Simulation summary

* rhombohedral AsGa$_{2}$In$_{2}$Sb$_{3}$ in R3m, no. 160: PET-OMAD-S (machine-learned potential) Hill-averaged shear modulus G$_{H}$ 22.35 GPa, modulus of elasticity (Hill average) 57.58 GPa, elastic tensor component C$_{11}$ 76.27 GPa, elastic tensor component C$_{12}$ 28.76 GPa, elastic tensor component C$_{13}$ 26.36 GPa, elastic tensor component C$_{33}$ 92.91 GPa
* tetragonal AuRh in I4$_{1}$/amd, no. 141: PBEsol N(E) within ~0.2 eV of E$_{F}$ 1.254 states/eV per atom, mean magnitude of the group velocity on the Fermi surface 2.741 10⁵ m/s, spin polarization P close to the Fermi level -6.35 %, maximum atom-resolved spin moment 0.795 μ_B
* SrCaY2O8 in Cm: r2SCAN volume 14.1 Å3/atom
* tetragonal gadolinium fluorosulfide in P4/nmm, no. 129: HSE06+SOC net magnetization 2.32 μ_B/atom
* tetragonal NiPdSn in P4/nmm, no. 129: PBEsol formation enthalpy -0.35 eV atom⁻¹
* triclinic C$_{12}$H$_{14}$N$_{4}$O$_{6}$Zn in P$\bar{1}$, no. 2, P = 2 GPa: PET-OMAD-S+D3(BJ) (machine-learned potential) volume 8.2 Å3/atom; vs measured: C12H14N4O6Zn (P-1) at ambient pressure: volume 10.34 Å³/atom (273 K, diffraction)
* tetragonal CuHfPd$_{2}$ in P4/mmm, no. 123: PET-MAD-S 1.6 (machine-learned potential) volume 15.2 Å3/atom
* triclinic SSe$_{2}$Te$_{2}$Zn$_{5}$ in P1, no. 1, ordered P1 structure with 50% unlike-atom pairs: PBEsol configurational energy relative to the ordered P1 structure containing 67% unlike pairs 1.459 meV/atom
* orthorhombic Ba$_{2}$InP$_{2}$ in Cmc2$_{1}$, no. 36, (001) biaxial strain, ε = +0.5%: r2SCAN a-axis length 4.354 Å, b 16.62 Å, c-axis length 9.008 Å, volumetric mass density 4.599 g cm⁻³, average nearest-neighbour interatomic distance 2.871 Å, shortest P–neighbor distance in the first coordination shell 2.587 Å
* orthorhombic Co$_{3}$Cr in Pmmn, no. 59: vdW-DF-cx net magnetization 0.22 μ_B/atom
* triclinic silver(II) hexafluoroantimonate in P$\bar{1}$, no. 2, (001) biaxial strain, ε = +1.6%: rVV10 volume 14.7 Å3/atom; vs measured: unstrained AgSb2F12 (P-1): volume 14.65 Å³/atom (diffraction)
* orthorhombic CuO$_{3}$Y in Pbcm, no. 57: MACE-MPA-0 (machine-learned potential) lowest q = 0 optical phonon frequency ν$_{opt}$ (minus sign if imaginary) 76.64 cm^-1
* rhombohedral CuF$_{6}$Tc in R$\bar{3}$, no. 148, ε$_{biax}$ = +1.5% in the (0001) plane, all other strains zero: r2SCAN E(ε) − E(0) 0.416 meV/atom, direction-averaged in-plane stress σ$_{ip}$ (positive for tension) 1.043 GPa
* tetragonal CdHgS$_{4}$Zn$_{2}$ in I$\bar{4}$2m, no. 121: PBEsol calculated band gap E$_{g}$ 0.92 eV
* trigonal AsCCo$_{2}$Cr$_{4}$ in P$\bar{3}$m1, no. 164: HSE06 N(E) within ~0.2 eV of E$_{F}$ 0.617 states/eV per atom
* orthorhombic AsW in Pnma, no. 62: CHGNet 0.3.0 (machine-learned potential) volume 16.7 Å3/atom
* monoclinic HfO$_{8}$Ta$_{2}$Ti in P2/m, no. 10, P = 7.5 GPa: r2SCAN N(E) within ~0.4 eV of E$_{F}$ 0.297 states/eV per atom, spin polarization P close to the Fermi level 65.20 %, maximum atom-resolved spin moment 0.867 μ_B
* tetragonal FeNi$_{5}$ in P4/mmm, no. 123, (001) biaxial strain, ε = +2%: EAM (force field) volume 10.8 Å3/atom
* monoclinic Ga$_{2}$Ge$_{2}$H$_{12}$N$_{2}$ in P2$_{1}$/c, no. 14: LDA hole effective mass (harmonic mean over directions) 1.246 mₑ
* rhombohedral F$_{6}$KRh in R$\bar{3}$, no. 148, (10$\bar{1}$0) biaxial strain, ε = -2%: PBEsol calculated band gap E$_{g}$ 0.00 eV
* In5BN5Sb in Cm: r2SCAN (remark: doubtful: the result may have an error that comes from the set-up or the analysis) Sb-site bond length averaged over the 4 nearest neighbours 2.808 Å
* orthorhombic CH$_{4}$N$_{2}$Se in P2$_{1}$2$_{1}$2, no. 18: TASK (remark: doubtful) hole effective mass (harmonic mean over directions) 1.698 mₑ
* Ta2O5 in C2/m, +2.4% uniaxial strain along [001]: HSE06 a-axis length 8.704 Å, b 6.629 Å, c-axis length 6.030 Å, volumetric mass density 5.728 g cm⁻³, average nearest-neighbour interatomic distance 1.872 Å, shortest Ta–neighbor distance in the first coordination shell 1.851 Å; vs measured: unstrained Ta2O5 (rhombic): density 8.2 g/cm³
* orthorhombic AlGa$_{4}$InLa$_{2}$Pd$_{2}$ in Pmm2, no. 25: HSE06 volume 20.9 Å3/atom